Calculated properties

At the r²SCAN level, F2 Mg1 O2 Sn1 (No. 51) shows a volume of 11.7 A^3/atom.
According to r²SCAN, Al2 B3 (No. 166) has a volume of 9.3 A^3/atom.
At the Boltzmann equation in r2SCAN level, alpha-YDS shows a ratio of coherence conductivity κc to total lattice thermal conductivity κL at 300 K (BTE with the r2SCAN functional) of 27.30 %, a κph anisotropy (most conductive over least conductive direction) at T = 300 K in r2SCAN of 1.4 and a mean relative phonon linewidth at 300 K (r2SCAN) of 2.2 %.
At the r2SCAN+rVV10 level, Al1 Ga1 Te2 (No. 186) shows a volume of 30.8 A^3/atom.
According to Meep, on r2SCAN, Re4 Ti1 W3 (No. 229) has a WGP extinction ratio at 365 nm of 44.6 dB and a wire grid polarizer transmission (365 nm) of 62 %.
At the r²SCAN level, Chevrel-phase lanthanum molybdenum sulfide shows a shear modulus μ of 46 GPa and an elastic modulus (E) of 117 GPa.
At the r²SCAN level, the (010) surface of NbGe2 (Cmcm) shows a vacuum work function of 4.58 eV.
According to r²SCAN, C1 Hf2 N1 (No. 227) has a volume of 12.0 A^3/atom.
At the r²SCAN level, Al1 As5 Cd2 S1 Si2 Zn1 (No. 1) shows a shear modulus μ of 35 GPa and an elastic modulus (E) of 90 GPa.
At the HSE06 level, Cu1 Li2 S4 V1 (No. 111) (temperature: 300) shows a κL along the highest-κL direction (BTE, HSE06, 300 K) of 9.99 W m⁻¹ K⁻¹, an isotopically pure mean κL at 300 K (HSE06, BTE) of 5.51 W m⁻¹ K⁻¹, a fraction of the scattering of heat-carrying phonons arising from four-phonon (4ph) processes in an HSE06 Boltzmann transport calculation at 300 K of 21.7 %, a phonon MFP at 50% of cumulative κL at 300 K from the HSE06 Boltzmann transport equation of 53.1 nm, an a-axis lattice thermal conductivity at 300 K (BTE, HSE06) of 3.21 W m⁻¹ K⁻¹ and a b-axis lattice thermal conductivity at 300 K (HSE06, phonon BTE) of 3.21 W m⁻¹ K⁻¹.
According to r2SCAN+rVV10, As1 Cu1 K1 Na1 S4 (No. 82) has a formation enthalpy of -0.75 eV per atom.
At the r2SCAN+rVV10 level, Ir2Si3Te3 (R-3) shows a formation enthalpy of -0.43 eV per atom.
According to r²SCAN, As1 Ca2 O12 Rb3 W2 (No. 15) has a volumetric mass density of 4.58 g/cm^3, a decomposition energy (negative if stable) of 13 meV atom⁻¹ and a cohesive energy per atom of 5.44 eV per atom.
According to a learned potential, Reuss's bound at 300 K, on a structure that the potential relaxed and DFT didn't, calciotantite (CaTa₄O₁₁) has a Reuss bulk modulus at 300 K from a machine-learning interatomic potential of 189.2 GPa.
At the r²SCAN level, BN (boron nitride) (No. 38) shows a volume of 8.0 A^3/atom. In the lab, BN (F-43m) shows a volume of 5.91 Å³/atom (diffraction).
According to r2SCAN+rVV10, Bi3 Lu1 Sr3 (No. 62) has a volumetric mass density of 6.73 g/cm^3, a decomposition energy (negative if stable) of 1 meV atom⁻¹ and a cohesive energy per atom of 3.63 eV per atom.
At the r2SCAN+rVV10 level, cubic perovskite caesium cadmium bromide (No. 221) shows a volume of 33.2 A^3/atom. As measured, it has a volume of 30.28 Å³/atom (diffraction).
At the r2SCAN+rVV10 level, chalcopyrite TlAgTe₂ shows a formation enthalpy of -0.12 eV per atom. As measured, TlAgTe2 (I-4m2) has a formation enthalpy of -62.1 kJ/mol (298 K, EMF).
According to r²SCAN, Au1 In1 Nb6 (No. 210) has a total magnetic moment per atom of 0.00 μB per atom.
According to r²SCAN, S2 Tm3 (No. 166) has a volumetric mass density of 8.37 g/cm^3 and a DOS(EF) of 0.52 per eV per atom.
At the r2SCAN+rVV10 level, As1 Ga1 S1 Zn1 (No. 25) shows a shear modulus μ of 41 GPa and an elastic modulus (E) of 104 GPa.
At the r2SCAN+U level, Mg1 O2 V1 (No. 99) (temperature: 300) (remark: without scattering by spins) shows an average lattice thermal conductivity of the isotopically pure crystal at 300 K (BTE, r2SCAN+U) of 28.79 W m⁻¹ K⁻¹.
According to r²SCAN, Ge1 N4 Ti1 Zn2 (No. 7) has a formation enthalpy of -0.68 eV per atom.
At the r2SCAN+rVV10 level, Dy2 Na1 Nb1 O6 (No. 14) shows a volumetric mass density of 7.18 g/cm^3 and a decomposition energy (negative if stable) of 39 meV atom⁻¹.
At the PBEsol level, N1 Rh1 Ru1 Y4 Zr1 (No. 5) shows a shear modulus μ of 36 GPa and an elastic modulus (E) of 96 GPa.
According to HSE06, B1 Cs1 Se2 (No. 167) has a volume of 36.2 A^3/atom.
According to r2SCAN+U with independent particles and r2SCAN+U's gap, where absorption reaches 1 per μm, YCuO3 (Pnma) (remark: by direct transitions alone, 0.16 eV above the indirect gap) has an absorption onset (α = 1 μm⁻¹) of 1.22 eV.
At the HSE06 level, Ag2 Sn1 Te4 Zn1 (No. 82) shows a total magnetic moment per atom of 0.00 μB per atom.
At the LDA level, Lu4 N3 Ni1 (No. 99) shows a volumetric mass density of 12.16 g/cm^3, a decomposition energy (negative if stable) of 52 meV atom⁻¹ and a DOS(EF) of 0.19 per eV per atom.
At the Boltzmann equation in r2SCAN+U level, 2H-cuprous chromite (temperature: 300) (remark: without scattering by spins) shows a κl,avg at T = 300 K from r²SCAN+U of 67.8 W m⁻¹ K⁻¹, a lattice thermal conductivity along the least conductive direction at 300 K (BTE, r2SCAN+U) of 62.82 W m⁻¹ K⁻¹ and a κL,max/κL,min at 300 K from the r²SCAN+U phonon BTE of 1.24. Measurements on CuCrO2 (R-3m) find a thermal conductivity of 5.5 W/(m K) (polycrystal, 300 K).
According to r²SCAN, C1 Re3 (No. 167) has a total magnetic moment per atom of 0.00 μB per atom.
At the r²SCAN level, SbB3O6 (C2) shows a shear modulus μ of 40 GPa and an elastic modulus (E) of 98 GPa.